Computed values

[PET-OMat-S (machine-learned potential)] monoclinic AgCo4Rh3 (Cm) (remark: without LO-TO splitting): maximum zone-center phonon frequency (no LO-TO splitting) = 285 1/cm
[EAM (force field)] TiAg2Al (P4/mmm), on the lattice of TiCu2Al (remark: doubtful: it relaxed to a cell whose proportions differ from the given one's by over 8%; without LO-TO splitting): maximum zone-center phonon frequency (no LO-TO splitting) = 336 1/cm
[r2SCAN+D3(BJ)] triclinic C7H7ClO4 (P-1), pressurized to 0.5 GPa (remark: without LO-TO splitting): maximum zone-center phonon frequency (no LO-TO splitting) = 3609 1/cm
[EAM (force field)] trigonal Al2Co8TaW (P3m1) (remark: without LO-TO splitting): maximum zone-center phonon frequency (no LO-TO splitting) = 401 1/cm
[MACE-MPA-0 (machine-learned potential)] tetragonal CuGeZr (P4/nmm) (remark: without LO-TO splitting): maximum zone-center phonon frequency (no LO-TO splitting) = 219 1/cm
[DFT-PBEsol] orthorhombic Ru7Ti2 (Fmmm) (remark: without LO-TO splitting): maximum zone-center phonon frequency (no LO-TO splitting) = 369 1/cm
[DFT-PBEsol] tetragonal GaPbSiY (P4/mmm) (remark: without LO-TO splitting): maximum zone-center phonon frequency (no LO-TO splitting) = 289 1/cm
[MACE-MPA-0 (machine-learned potential)] rhombohedral AlFe3N4 (R3m) (remark: without LO-TO splitting): maximum zone-center phonon frequency (no LO-TO splitting) = 570 1/cm
[PET-OMat-S (machine-learned potential)] tetragonal CaCuSb2 (P4/nmm) (remark: without LO-TO splitting): maximum zone-center phonon frequency (no LO-TO splitting) = 182 1/cm
[PET-OMat-S (machine-learned potential)] trigonal Mn2Ni3Zn (P-3m1) (remark: without LO-TO splitting): maximum zone-center phonon frequency (no LO-TO splitting) = 253 1/cm
[MACE-MPA-0 (machine-learned potential)] rhombohedral C3Hf2V2 (R3m) (remark: without LO-TO splitting): maximum zone-center phonon frequency (no LO-TO splitting) = 607 1/cm
[rev-vdW-DF2] hexagonal BGaN2 (P-6m2) (remark: without LO-TO splitting): maximum zone-center phonon frequency (no LO-TO splitting) = 1035 1/cm
[rVV10] triclinic C18H16N2O4 (P-1) (remark: without LO-TO splitting): maximum zone-center phonon frequency (no LO-TO splitting) = 3122 1/cm
[PET-OMat-S (machine-learned potential)] cubic Au4BaSn (F-43m) (remark: without LO-TO splitting): maximum zone-center phonon frequency (no LO-TO splitting) = 146 1/cm
[DFT-PBEsol] double perovskite Ba2CdO6W, pressurized to 6 GPa (remark: without LO-TO splitting): maximum zone-center phonon frequency (no LO-TO splitting) = 878 1/cm [observed: Ba2CdO6W (Fm-3m) at ambient pressure: highest zone-centre phonon = 845 cm⁻¹ (powder, Raman)]
[PET-MAD-S 1.6 (machine-learned potential)] orthorhombic CdHg3S2Se2 (Cmm2) (remark: without LO-TO splitting): maximum zone-center phonon frequency (no LO-TO splitting) = 255 1/cm
[rVV10] monoclinic C9H3Br2NO2S (C2/c) (remark: without LO-TO splitting): maximum zone-center phonon frequency (no LO-TO splitting) = 3189 1/cm
[DFT-PBEsol] monoclinic O8Pb5S (P21/c), -2% isotropic strain within the (001) plane (remark: without LO-TO splitting): maximum zone-center phonon frequency (no LO-TO splitting) = 1073 1/cm
[HSE06+D3(BJ)] orthorhombic CrIrTe (Cmcm) (remark: without LO-TO splitting): maximum zone-center phonon frequency (no LO-TO splitting) = 377 1/cm
[DFT-PBEsol] KHS (Pmc21) (remark: without LO-TO splitting): maximum zone-center phonon frequency (no LO-TO splitting) = 2584 1/cm
[PET-MAD-S 1.6 (machine-learned potential)] monoclinic Ag2As2S7 (C2/m) (remark: without LO-TO splitting): maximum zone-center phonon frequency (no LO-TO splitting) = 387 1/cm
[DFT-PBEsol] cubic Cd6FNSi2 (Fm-3m) (remark: without LO-TO splitting): maximum zone-center phonon frequency (no LO-TO splitting) = 381 1/cm
[DFT-PBEsol] tetragonal MgO3Zn2 (I-4m2), +2% isotropic strain within the (110) plane (remark: without LO-TO splitting): maximum zone-center phonon frequency (no LO-TO splitting) = 580 1/cm
[PET-OMat-S (machine-learned potential)] tetragonal MoNiV2 (P4/mmm) (remark: without LO-TO splitting): maximum zone-center phonon frequency (no LO-TO splitting) = 282 1/cm